Computed values

hexagonal Hf6 Pd1 Sb2 (P-62m, hexagonal) was studied in r2SCAN, where its size of the Sb NMR quadrupolar coupling CQ equals 9.54 MHz and its highest NQR transition frequency for Sb equals 2.86 MHz.
monoclinic Cl4 I1 Li1 Pa1 (C2/m, monoclinic) was studied in r2SCAN+rVV10, where its conduction-band density-of-states effective mass equals 15 mₑ, its effective conduction band density of states (300 K) equals 1.4e+21 cm^-3, its energy offset of the next same-spin conduction band equals 0.06 eV, its hole density-of-states effective mass equals 29 mₑ, its NV (300 K) equals 3.8e+21 cm^-3 and its VB1–VB2 splitting in the spin channel of the VBM equals 0.00 eV.
Within r2SCAN, tetragonal Fe1 Rh3 Zn2 (P4/mmm, tetragonal) is found to have a Fe 3d PDOS per atom integrated over occupied states of 6.4, a Fe 3d-band center vs. EF (occupied states) of -3.77 eV, a Rh 4d PDOS per atom integrated over occupied states of 8.6, a Rh 4d-band center vs. EF (occupied states) of -2.33 eV, a Zn 3d PDOS per atom integrated over occupied states of 10 and a Zn 3d-band center vs. EF (occupied states) of -6.84 eV.
orthorhombic Cu1 S1 Se2 Tl1 Zr1 (Cmcm, orthorhombic) was studied in r2SCAN shifted to the HSE06 gap, where its computed E_onset − Eg equals 0.16 eV, its direct-transition absorption onset at α = 10 × 10⁴ cm⁻¹ equals 2.31 eV, its absorption coefficient at 589 nm from direct transitions equals 8.1 per μm and its ideal solar conversion efficiency of a 0.5 micron thick PV cell without phonon-assisted absorption equals 28.9 %.
Within r2SCAN, orthorhombic Al2 Si1 Sn1 Y2 (Amm2, orthorhombic) is found to have an atomic volume of 21.6 Å³/atom.
Within r2SCAN, SrNiAlSi2 (I-4m2) is found to have a bulk modulus of 93 GPa.
Within r2SCAN+U shifted to the HSE06 gap, trigonal Br6 Ce1 Mg1 Rb1 (P-31c, trigonal) is found to have a direct-transition absorption onset at α = 1 × 10⁴ cm⁻¹ of 6.15 eV, a computed E_onset − Eg of 1.35 eV, a direct-transition absorption onset at α = 10 × 10⁴ cm⁻¹ of 7.16 eV, an absorption coefficient at 589 nm from direct transitions of 0.00 per μm and an ideal solar conversion efficiency of a 0.5 micron thick PV cell without phonon-assisted absorption of 0.0 %.
Within r2SCAN, orthorhombic Ge4 Rh4 Y3 (Immm, orthorhombic) is found to have a plasma frequency of 3.11 eV, an rms band velocity at the Fermi level of 3.73 ×10⁵ m/s, a ρ0 × λ of 20.1 ×10⁻¹⁶ Ω m², a smallest principal plasma frequency of 2.26 eV, an ωp,max of 4.04 eV and a product of bulk resistivity and mean free path (ρ0λ) along the optimal axis of 11.6 ×10⁻¹⁶ Ω m².
Within r2SCAN, dhcp palladium (remark: metallic, and in good metals electrons carry most of the heat) is found to have a Wiedemann–Franz electronic thermal conductivity at room temperature of 38 W/mK, a B/G ratio of 3.26, a vl of 4.69 km/s, a S-wave velocity VS of 2.19 km/s, an average speed of sound of 2.46 km/s, a Debye temperature TD of 297 K and a κL,min of 0.83 W/mK. In the lab, Pd (Fm-3m) shows a longitudinal speed of sound of 4.68 km/s (polycrystal). In the lab, Pd (fcc, Fm-3m) shows a transverse speed of sound of 1900 m/s and a Debye temperature of 275 K (calorimetric, approximate).
trigonal Hf2 Ru3 Zr1 (P-3m1, trigonal) was studied in r2SCAN, where its R at λ = 450 nm equals 47 %, its R at λ = 550 nm equals 50 %, its R at λ = 633 nm equals 53 % and its R at λ = 650 nm equals 54 %.
Within r2SCAN, ScTa2Fe3 (P4/mmm) is found to have a R at λ = 450 nm of 53 %, a R at λ = 550 nm of 52 %, a R at λ = 633 nm of 52 % and a R at λ = 650 nm of 52 %.
Within r2SCAN, C14 Laves phase TaCo2 is found to have a ρλ along the worst axis of 14.5 ×10⁻¹⁶ Ω m² and a current spin polarization of 16 %.
Hf4ZnAl (C2/m) was studied in r2SCAN, where its zinc electric field gradient (Vzz) equals 1.88 ×10²¹ V/m², its quadrupole asymmetry parameter for zinc equals 0.80, its size of the Zn NMR quadrupolar coupling CQ equals 5.55 MHz, its highest NQR transition frequency for Zn equals 1.52 MHz, its aluminum electric field gradient (Vzz) equals 0.61 ×10²¹ V/m² and its quadrupole asymmetry parameter for aluminum equals 0.61.
Within r2SCAN, LiMgInMo3O12 (P-1) is found to have a conduction-band density-of-states effective mass of 5.0 mₑ, an effective conduction band density of states (300 K) of 2.8e+20 cm^-3, an energy of the next conduction band above the lowest one of 0.02 eV, a hole effective mass of 25 mₑ, a hole density-of-states effective mass of 14 mₑ and a NV (300 K) of 1.3e+21 cm^-3.
monoclinic Br4 K1 Sc1 (C2/c, monoclinic) was studied in r2SCAN+rVV10, where its hole effective mass along [10−1] equals 1.6 mₑ, its b-axis hole mass mh,b equals 2.4 mₑ and its effective hole mass 23° away from the [101] direction equals 12 mₑ.
Within r2SCAN+rVV10, tetragonal In2 Se1 Sn1 (I-42d, tetragonal) is found to have a shear modulus of elasticity of 16.9 GPa, a modulus of elasticity in tension of 44.8 GPa, a transverse contraction ratio of 0.33, a ρ_calc of 5.45 g/cm³, a modulus of hydrostatic compression of 42.7 GPa and an A^U of 1.0.
Within r2SCAN, orthorhombic Al3 La5 Ni2 (Cmcm, orthorhombic) is found to have a spectral extent of optical hyperbolicity of 0.00 eV and a mean interband ε″ (800–2500 nm) of 43.
cubic Rb2NaCmBr6 (Fm-3m, cubic) was studied in HSE06, where its computed minimum direct band gap equals 5.23 eV and its computed Eg^SOC equals 4.92 eV.
monoclinic Al6 B8 Eu1 O24 Y1 (C2, monoclinic) was studied in r2SCAN, where its atomic volume equals 9.1 Å³/atom.
monoclinic Br5 Cs1 Mg1 Mn1 (C2/c, monoclinic) was studied in r2SCAN+U+rVV10, where its NN Mn–Br separation equals 2.51 angstrom, its NN Mg–Br separation equals 2.56 angstrom and its NN Cs–Br separation equals 3.46 angstrom.
monoclinic Ba1 Br4 Cs1 Cu1 (P21/m, monoclinic) was studied in r2SCAN+rVV10, where its CBM effective mass equals 0.41 mₑ.
Within r2SCAN, tetragonal Mg2 Pd2 Sn1 (P4/mbm, tetragonal) is found to have a size of the Pd NMR quadrupolar coupling CQ of 40.9 MHz, a highest NQR transition frequency for Pd of 12.3 MHz, a tin electric field gradient (Vzz) of 15.5 ×10²¹ V/m² and a quadrupole asymmetry parameter for tin of 0.00.
Within r2SCAN, ScPd2Cu (P4/mmm) is found to have a formation energy from the elements of -0.71 eV per atom.
tetragonal As1 Pd8 Sc2 (P4/mmm, tetragonal) was studied in r2SCAN, where its colour parameter L* equals 81, its CIE a* equals 1, its b* value equals -1 and its chroma (C*ab) equals 1.
Within r2SCAN, LaPtAgSn2 (P4/nmm) is found to have a R at λ = 450 nm of 45 %, a R at λ = 550 nm of 49 %, a R at λ = 633 nm of 48 % and a R at λ = 650 nm of 48 %.
Within r2SCAN, hexagonal F6 Gd1 Y1 (P-6, hexagonal) is found to have a hole effective mass in the ab plane of 19 mₑ and a hole effective mass along [001] of 6.9 mₑ.
Li3MnU3S8 (R-3m) was studied in HSE06, where its computed VBM–CBM gap equals 0.64 eV.
hexagonal Ag1 Al3 La3 Si2 (P-62m, hexagonal) was studied in r2SCAN, where its bulk modulus equals 73 GPa.
Within r2SCAN+U, monoclinic Ba1 Dy1 Fe4 O7 (P21, monoclinic) is found to have a shear modulus of elasticity of 38.1 GPa, a modulus of elasticity in tension of 103 GPa, a transverse contraction ratio of 0.35, a ρ_calc of 5.84 g/cm³, a modulus of hydrostatic compression of 117 GPa and an A^U of 0.25.
orthorhombic Sc1 Y1 (Pmma, orthorhombic) was studied in r2SCAN, where its formation energy from the elements equals 0.03 eV per atom.
Within r2SCAN, TcAlGe (I4mm) is found to have an atomic volume of 14.1 Å³/atom.
tetragonal Ni4 P2 Y1 (P42/mnm, tetragonal) was studied in r2SCAN, where its ρλ along the worst axis equals 19.1 ×10⁻¹⁶ Ω m².